[HSE06] α-lead dioxide in No. 60, (100) surface, thickness t = 5.1 Å: valence band maximum below the vacuum level = 8.50 eV
[r2SCAN] YAlO3 in R-3c, (11-20) surface, 10.5 Å film: valence band maximum below the vacuum level = 6.80 eV
[PBEsol+D3(BJ)] aluminum nitride, (10-10) surface, thickness t = 8.1 Å: valence band maximum below the vacuum level = 5.72 eV; vs measured: AlN (P63mc): ionisation energy 9.5 eV (air-exposed epitaxial film, unchanged after sputter and anneal, synchrotron ARUPS)
[r2SCAN] Hg2ZnS2Se in No. 156, (11-20) surface, thickness t = 8.3 Å: valence band maximum below the vacuum level = 5.86 eV
[PBEsol+D3] θ-alumina, (001) surface, thickness t = 11.0 Å: valence band maximum below the vacuum level = 6.70 eV
[SCAN] orthorhombic calcium hydride, (010) surface, thickness t = 5.3 Å: valence band maximum below the vacuum level = 4.53 eV
[PBE] CuGaPCl in R3m, (11-20) surface, 3.9 Å film: valence band maximum below the vacuum level = 5.65 eV
[PBE+D3(BJ)] antimony telluride in No. 166, free-standing 2D crystal, 1L nanosheet: valence band maximum below the vacuum level = 4.88 eV
[PBE+SOC] Mo4Se3STe4, free-standing 2D crystal (remark: doubtful): valence band maximum below the vacuum level = 4.66 eV
[revPBE+D3(BJ)] ilmenite-type magnesium metastannate, (0001) surface, thickness t = 14.1 Å: valence band maximum below the vacuum level = 6.28 eV
[r2SCAN] alpha-lead fluoride, (010) surface, thickness t = 7.7 Å: valence band maximum below the vacuum level = 6.85 eV
[PBE] Ga3AlAs4 in No. 8, (010) surface, thickness t = 8.1 Å: valence band maximum below the vacuum level = 5.28 eV
[r²SCAN+rVV10] Mo3SSe4Te in No. 8, free-standing 2D crystal, N = 2 layers (remark: doubtful): valence band maximum below the vacuum level = 5.63 eV
[PBE] B3 magnesium telluride, (110) surface, thickness t = 4.6 Å: valence band maximum below the vacuum level = 5.97 eV
[r2SCAN] boron nitride in No. 187, free-standing 2D crystal, N = 5 layers: valence band maximum below the vacuum level = 6.01 eV
[LDA] BiSbSe2Te in R3m, sheet, 1 layer (remark: doubtful): valence band maximum below the vacuum level = 5.89 eV
[PBEsol] sodium yttrium fluoride, film, in (11-20) orientation,, parent-cubic {110} orientation, with a thickness of about 8 Å: valence band maximum below the vacuum level = 7.38 eV
[HSE06] YScN2 in No. 123, (110) surface, thickness t = 9.4 Å: valence band maximum below the vacuum level = 3.67 eV
[vdW-DF-cx] vacancy-ordered double perovskite cesium hexachlorostannate, (110) surface, thickness t = 7.3 Å: valence band maximum below the vacuum level = 7.09 eV
[r²SCAN+D3(BJ)] calcium zirconium sulfide in No. 62, (010) surface, thickness t = 3.7 Å: valence band maximum below the vacuum level = 6.45 eV
[PBE] ScInN2, film, in (010) orientation,, roughly 9 Å in thickness, outermost Sc sites occupied by Ga: valence band maximum below the vacuum level = 4.61 eV
[revTPSS] Mg4CdS5 in No. 160, (11-20) surface, thickness t = 8.1 Å: valence band maximum below the vacuum level = 6.27 eV
[PBE] GaAl2P3 in No. 119, (100) surface, thickness t = 7.7 Å: valence band maximum below the vacuum level = 5.66 eV
[PBEsol] MnSb2F12, Sn_Sb defect in a sheet, 25% Sn doping (remark: doubtful): valence band maximum below the vacuum level = 8.65 eV
[WC] HgZnTe2 in No. 160, (11-20) surface, thickness t = 11.1 Å: valence band maximum below the vacuum level = 5.02 eV
[PBE] CdZn4Se5 in No. 160, (11-20) surface, thickness t = 4.1 Å: valence band maximum below the vacuum level = 5.82 eV
[LDA] GeSiO4 in No. 113, (100) surface, thickness t = 8.6 Å: valence band maximum below the vacuum level = 8.70 eV
[PBEsol] WSnS2Te2 in No. 44, (110) surface, thickness t = 10.7 Å: valence band maximum below the vacuum level = 4.91 eV
[PBE] Mg2HgZnO4 in No. 38, (010) surface, thickness t = 15.9 Å: valence band maximum below the vacuum level = 5.62 eV
[PBEsol] titanium dioxide(B) in No. 12, (001) surface, thickness t = 12.5 Å: valence band maximum below the vacuum level = 6.96 eV; vs measured: TiO2 (P42/mnm): ionisation energy 7.57 eV (single crystal, (001) face, UPS work function plus XPS valence-band edge)
[RPBE] tin in No. 194, (0001) surface, 3.8-Å-thick slab passivated with hydrogen: valence band maximum below the vacuum level = 4.80 eV
[PBE] hafnium oxide, film, in (001) orientation,, roughly 8 Å in thickness, outermost Hf sites occupied by Zr: valence band maximum below the vacuum level = 5.06 eV